Simulation summary

crystal & space group & case & experimental value & method & remark & result \\
\hline
cubic Hf$_4$Ni$_4$Pb$_3$Si & P$\bar{4}$3m, No. 215 & - & - & SevenNet-0 (machine-learned potential) & - & volume 19.0 Å³ per atom \\
hexagonal dimanganese phosphide & P$\bar{6}$2m, No. 189 & - & volume 12.26 Å³/atom (diffraction) & PET-OMat-S (machine-learned potential) & - & volume 11.6 Å³ per atom \\
triclinic NbWS$_3$Se & P1, No. 1 & neutral Nb on the W site (NbW) (next to 3 S and 3 Se), 24-atom cell & - & r2SCAN+D3(BJ)+SOC & - & near-Fermi-level density of states (DOS, window half-width ≈ 0.4 eV) 0.459 states/eV per atom \\
rutile chromium(IV) oxide & P4$_2$/mnm, No. 136 & (100) surface plane, 6.6 Å film & - & DFT (PBEsol) & - & average distance from each atom to its closest neighbor 1.820 angstrom; z$_{max}$ − z$_{min}$ of the slab's atomic positions 6.155 angstrom; closest atom–atom distance 1.780 angstrom \\
monoclinic ordered Pt$_2$Ge$_{0.5}$Si$_{0.5}$ & C2/m, No. 12 & Ga substituting for Si (GaSi), 1 in 4 & - & DFT (PBE) & - & a 7.331 angstrom; lattice parameter b 4.013 angstrom; lattice constant c 7.344 angstrom; average distance from the dopant site to its 8 nearest neighbors 2.559 angstrom; atomic volume change ΔΩ/Ω$_0$ 0.718 % \\
1T-stannic selenide & P$\bar{3}$m1, No. 164 & ultrathin sheet, 1 layer & SnSe2 (P-3m1): electron affinity 5.18 eV (n-type) & HSE06@PBE & - & electron affinity (EA) 5.03 eV \\
gallium monoarsenide & - & (110) surface plane, 8.0 Å film & surface energy 0.86 J/m² (zinc-blende, (110) face) & PBE+SOC & doubtful: it includes the strain energy of another functional's geometry & surface energy per unit area 0.58 J/m2 \\
rhombohedral ordered Na$_{0.5}$Li$_{0.5}$Ta$_{0.5}$Nb$_{0.5}$O$_3$ & R3, No. 146 & Mn substituting for Na (MnNa), 1 in 4 & - & PBE+U & doubtful: the moment doesn't fit the electron count, so bands are partly filled on this k-mesh & computed widest band gap in the vicinity of the Fermi level 2.495 eV; computed E$_{LUMO}$ − E$_{HOMO}$ 0.000 eV \\